Calculated properties

AgPa3N4S2 (R3m) by DD-r²SCANH with spin-orbit coupling → calculated band gap 2.32 eV
In2Ga2AsP3 (C2), wavelength: 670, thickness: 2000, diameter: 20, bias: 3, gap: HSE06, bands: semilocal, shift: 0.12 by a photodiode's simulation (drift-diffusion from r²SCAN and HSE06, with an input set by hand) (remark: with an input set by hand) → PD bandwidth 28.99 GHz, QE at 670 nm 95 %, bandwidth-efficiency product 27.58 GHz, saturation photocurrent per unit area 4761.8 A/cm²
CdZnSb4 (P41), temperature: 300 by DFT-r2SCAN → lattice contribution to the thermal conductivity at 300 K, maximized over direction (Boltzmann equation, r2SCAN functional) 4.34 W/(m K), r2SCAN-BTE orientationally averaged lattice thermal conductivity at 300 K in the isotopically pure limit 4.10 W/(m K), four-phonon contribution to the total scattering rate of heat-carrying phonons at 300 K (BTE, r2SCAN) 9.9 %, phonon mean-free-path at a normalised accumulated thermal conductivity of 0.5 at 300 K (Peierls–Boltzmann equation, r²SCAN) 227.2 nm, lattice thermal conductivity along the a axis at 300 K from the Boltzmann transport equation with r2SCAN 4.34 W/(m K), r2SCAN lattice thermal conductivity κ_L in the b direction at 300 K from the phonon Boltzmann equation 4.34 W/(m K)
NaSnN (R3m) by HSE06+D3 → volume per atom 16.5 Å³ per atom; vs experiment: NaSnN (P63mc): volume = 17.44 Å³/atom (220 K, diffraction)
silicon hexaboride (R-3m) by DFT-r2SCAN → volume per atom 9.2 Å³ per atom; vs experiment: SiB6 (Pm-3m): volume = 10.06 Å³/atom (diffraction)
Sc6Au5 (Immm) by DFT-r2SCAN → total magnetic moment per atom 0.00 μB/atom
Zr2Co2SnTe (P-4m2) by r²SCAN+rVV10 → bulk modulus B 145 GPa
orthorhombic InS (Pnnm) by HSEsol → total magnetic moment per atom 0.00 μB/atom
NaAl4W3Re4O27 (Pc), (100) facet by DFT-r2SCAN → surface energy γ 0.99 J m-2
Zr3O4 (P-4m2) by isotropic Eliashberg theory in r²SCAN → superconducting transition temperature from isotropic Eliashberg theory 1.3 K
K2NiP2 (Cmcm) by r²SCAN+rVV10 → total magnetic moment per atom 0.00 μB/atom
KNiO2 (P212121) by r²SCAN+U → total magnetic moment per atom 0.00 μB/atom
Cu2ZnSnTe2Se2 (C2) by r²SCAN+rVV10 → phonon mean-free-path at a normalised accumulated thermal conductivity of 0.5 at 300 K (Peierls–Boltzmann equation, r²SCAN) 129.1 nm, four-phonon contribution to the total scattering rate of heat-carrying phonons at 300 K (BTE, r2SCAN) 14.6 %
TlHf2P3O12 (R-3c), temperature: 300 by Boltzmann equation in PET-MAD, on a structure that the potential relaxed and DFT didn't → average lattice thermal conductivity at 300 K from the Boltzmann transport equation with a machine-learned potential 0.98 W/(m K), maximum directional lattice thermal conductivity κ_lat at T = 300 K (BTE with MLIP force constants) 1.02 W/(m K), smallest principal value of the MLIP-based BTE lattice thermal conductivity tensor at 300 K 0.96 W/(m K), ratio of maximum to minimum directional lattice thermal conductivity at 300 K from the Boltzmann transport equation with a machine learning interatomic potential 1.06, average isotopically pure lattice thermal conductivity at 300 K (BTE, machine-learning potential) 0.98 W/(m K), average phonon linewidth-to-frequency ratio at 300 K from the Boltzmann transport equation with a machine-learned interatomic potential 7.08 %
MoBeSi (Fdd2), (110) facet by DFT-PBEsol → work function 4.61 eV
δ-niobium dihydride by DFT-r2SCAN → heat of formation -0.27 eV atom⁻¹
CoNiPt (P3112) by DFT-r2SCAN → bulk modulus B 229 GPa
Sc5Tc3B4 (Pmmm) by DFT-r2SCAN → mass per unit volume 5.68 g cm⁻³, energy relative to competing phases 155 meV/atom, cohesive energy per atom 5.74 eV atom⁻¹, N(E_F) 0.72 per eV per atom
Ba3P (R-3m) by r²SCAN+rVV10 (remark: the magnetic order is undecided) → largest site-resolved magnetic moment 0.10 Bohr magnetons, saturation magnetic polarisation J_s 0.00 T, magnitude of the spin polarization at the Fermi level 0.00 %
Ag2MgSiTe4 (I-4), temperature: 300 by Boltzmann equation in PET-MAD, on a structure that the potential relaxed and DFT didn't → off-diagonal share of the lattice thermal conductivity at 300 K in an MLIP-based BTE calculation 5.59 %, relative weight of the four-phonon channel in the scattering of phonons that carry heat, from MLIP-based Boltzmann transport at 300 K 18.3 %, Λ_50 at 300 K (phonon BTE, MLIP) 54.7 nm, a-axis lattice thermal conductivity at 300 K (BTE, machine-learned potential) 1.33 W/(m K), κ_L along b at 300 K (BTE, MLIP) 1.33 W/(m K), κ_L,c(300 K) from MLIP + phonon BTE 1.42 W/(m K)
WO2F (C2/c) by r²SCAN+U → total magnetic moment per atom 0.00 μB/atom
Sc3MgB4N2 (R-3m) by DFT-r2SCAN → volume per atom 10.5 Å³ per atom
MgNi4Cd2Sn (P4/mmm) by DFT-PBEsol → volume per atom 14.3 Å³ per atom
Pd3SnO8 (P2/m) by DFT-r2SCAN → bulk modulus B 63 GPa